Li5ScSn6 [P2/m] / r²SCAN / atomic volume: 21 Å3/atom
tetragonal sodium cadmium gallium telluride NaCd₂GaTe₄ [I4̄2m] / r2SCAN+rVV10 / atomic volume: 34 Å3/atom
Li2ZnGeS4 [Pna21] / r²SCAN / atomic volume: 20 Å3/atom; vs experiment: volume = 19.90 Å³/atom (296 K, diffraction)
orthorhombic gold indium telluride AuInTe₂ [Pccm] / r2SCAN+rVV10 / atomic volume: 32 Å3/atom
monoclinic rubidium potassium iridium oxide Rb₂K₂IrO₄ [C2/m] / r²SCAN / atomic volume: 20 Å3/atom
orthorhombic V₅Mo₆Mn intermetallic [Immm] / r²SCAN / atomic volume: 14 Å3/atom
monoclinic barium lead beryllium fluoride BaPbBe₂F₈ [C2/m] / r²SCAN / atomic volume: 15 Å3/atom
orthorhombic Au₄In intermetallic [Imma] / r²SCAN / atomic volume: 19 Å3/atom
tetragonal CoRh₂Ir₉ intermetallic [P4/mmm] / r²SCAN / atomic volume: 14 Å3/atom
monoclinic La₄GaTeSe₂ [P2/m] / r2SCAN+rVV10 / atomic volume: 30 Å3/atom
Ba15SrCa4 [P4/mmm] / r²SCAN / atomic volume: 61 Å3/atom
AgPH2Se2 [C2/m] / r2SCAN+rVV10 / atomic volume: 19 Å3/atom
monoclinic Rb₃NaMg₂Pb₂ intermetallic [Pm] / r²SCAN / atomic volume: 42 Å3/atom
tetragonal TaMnIrZn intermetallic [I4̄m2] / r²SCAN / atomic volume: 15 Å3/atom
delafossite TlYbSe₂ / r2SCAN+rVV10 / atomic volume: 28 Å3/atom
Ca2CeHfAs4 [P2/m] / r²SCAN / atomic volume: 25 Å3/atom
orthorhombic Nb₁₂PdGa₃ intermetallic [Pmmm] / r²SCAN / atomic volume: 17 Å3/atom
monoclinic rubidium scandium uranium sulfide Rb₂ScU₂S₆ [C2/m] / r2SCAN+rVV10 / atomic volume: 29 Å3/atom
cubic titanium vanadium carbide Ti₃V₃C [Fd3̄m] / r²SCAN / atomic volume: 14 Å3/atom
cubic rubidium lithium scandium bromide Rb₂LiScBr₆ [Fm3̄m] / r2SCAN+rVV10 / atomic volume: 30 Å3/atom
orthorhombic scandium gold arsenide Sc₂AuAs [Cmcm] / r²SCAN / atomic volume: 21 Å3/atom
Pb3Yb4O12 [P-1] / r²SCAN / atomic volume: 14 Å3/atom
Pb2RhF8 [P-1] / r²SCAN / atomic volume: 16 Å3/atom
orthorhombic C₁₂H₈Br₂O [Ccc2] / r2SCAN+rVV10 / atomic volume: 12 Å3/atom; vs experiment: volume = 12.74 Å³/atom (293 K, diffraction)